Calculated properties

tetragonal Ag4RhSc5 (#123)
functional: HSE06
calculated energy gap: 0.00 eV

monoclinic Pd3Pt2Ba8 (#12), neutral Pt_Pd defect (site 2 of 2), 26-atom supercell
functional: r2SCAN+SOC
average DOS within approximately ±0.4 eV of the Fermi level: 0.526 states/eV per atom

cubic PbRhZrLi(1 1 0) surface (#216), film thickness 6.9 Å
functional: PBEsol+DMFT
largest paramagnetic-state d-shell local moment at long times: 0.041 μ_B
largest instantaneous d-shell magnetic moment: 1.208 μ_B
quasiparticle mass enhancement: 1.018

orthorhombic HgS(1 0 0) surface (#59), film thickness 4.2 Å
functional: HSE06
calculated smallest direct gap: 2.497 eV
measured: bulk HgS (P3221): band gap 2.27 eV (roughly, an optical gap, at an unstated temperature)

tetragonal Ni4HfP2 (#136), neutral P_Ni defect, 28-atom supercell
functional: r2SCAN
average DOS within approximately ±0.4 eV of the Fermi level: 0.552 states/eV per atom

hexagonal BiInAu2 (#187)
functional: HSE06
calculated energy gap: 0.00 eV

tetragonal CuAuSrGe2(1 0 0) surface (#119), film thickness 8.7 Å
functional: PET-OMat-S (machine-learned potential)
E_surf: 0.75 J/m^2

cubic AgAt(1 1 0) surface (#216), film thickness 11.7 Å
functional: HISS
remark: doubtful: the cells may differ in a second way, such as a distortion that only some of them made, so their differences needn't come from the stated change
IP: 6.52 eV

hexagonal AgAu5(10-10) surface (#189), film thickness 4.3 Å
functional: r2SCAN+SOC
remark: doubtful
work function Φ: 5.28 eV

monoclinic Ag2USr2S5 (#12)
functional: MACE-MPA-0 (machine-learned potential)
compression modulus: 44 GPa

cubic Ta2Ca2O7 (#227)
functional: r2SCAN
a: 10.45 angstrom
measured: a = 10.42 Å (pyrochlore)

trigonal LiRbGeF6(11-20) surface (#149), film thickness 10.4 Å
functional: r2SCAN+D3(BJ)
E_surf: 0.75 J/m^2

cubic OsSr2H6 (#225)
functional: HSE06
calculated energy gap: 3.68 eV

Ir2RhGa4 (I4/mmm), neutral Rh-on-Ir antisite, 28-atom cell, from the pure elements
functional: HSE06
remark: doubtful: it includes the strain energy of another functional's geometry
ΔE_f: -0.67 eV

monoclinic ScY2La3Te6 (#12), neutral Te_Y defect, 36-atom supercell
functional: r2SCAN
average DOS within approximately ±0.4 eV of the Fermi level: 0.580 states/eV per atom

trigonal Mo2Ti2CN3 (#156), Sn_Ti defect (next to 3 C and 3 N), 1 of 8 replaced
functional: PBEsol
average DOS within approximately ±0.4 eV of the Fermi level: 0.421 states/eV per atom
total spin magnetic moment of the cell: 0.000 μ_B
highest spin moment of any atom: 0.000 μ_B

B2 AlFe, Mo_Fe defect, 1 of 16 replaced
functional: PBEsol
substitution energy E_sub: 1.45 eV

Al4B3P3As4 (R3m), neutral As vacancy (site 3 of 4), 56-atom cell
functional: RS-DDH
total spin magnetic moment of the cell: 1 μ_B
highest spin moment of any atom: 0.083 μ_B

monoclinic NiScLaS3 (#11), neutral V_Ni defect, 24-atom supercell, referenced to the pure elements
functional: r2SCAN
ΔE_f: -0.19 eV

InGaAl2O6 (C2/c), (100) surface, 8.0 Å film
functional: PBEsol
E_surf: 0.45 J/m^2

tetragonal AlPt2Ti (#123), neutral V_Al defect, 32-atom supercell, referenced to the pure elements
functional: r2SCAN+SOC
remark: doubtful: it includes the strain energy of another functional's geometry
ΔE_f: 1.15 eV

orthorhombic Al6Co5Ir(0 1 0) surface (#65), film thickness 18.2 Å
functional: vdW-DF-cx
work function Φ: 4.79 eV

La8Ge5Bi (I-4), neutral Ge vacancy (site 1 of 2), 28-atom cell, from the pure elements
functional: r2SCAN
ΔE_f: 3.12 eV

Cd3HgTe4 (P3m1), (11-20) surface, 6.9 Å film
functional: HISS
calculated energy gap: 2.57 eV
measured: Cd0.75Hg0.25Te (alloy, F-43m): optical gap 1.15 eV (film, electrodeposited as x = 0.72, annealed at 300 C with Hg loss, optical absorption)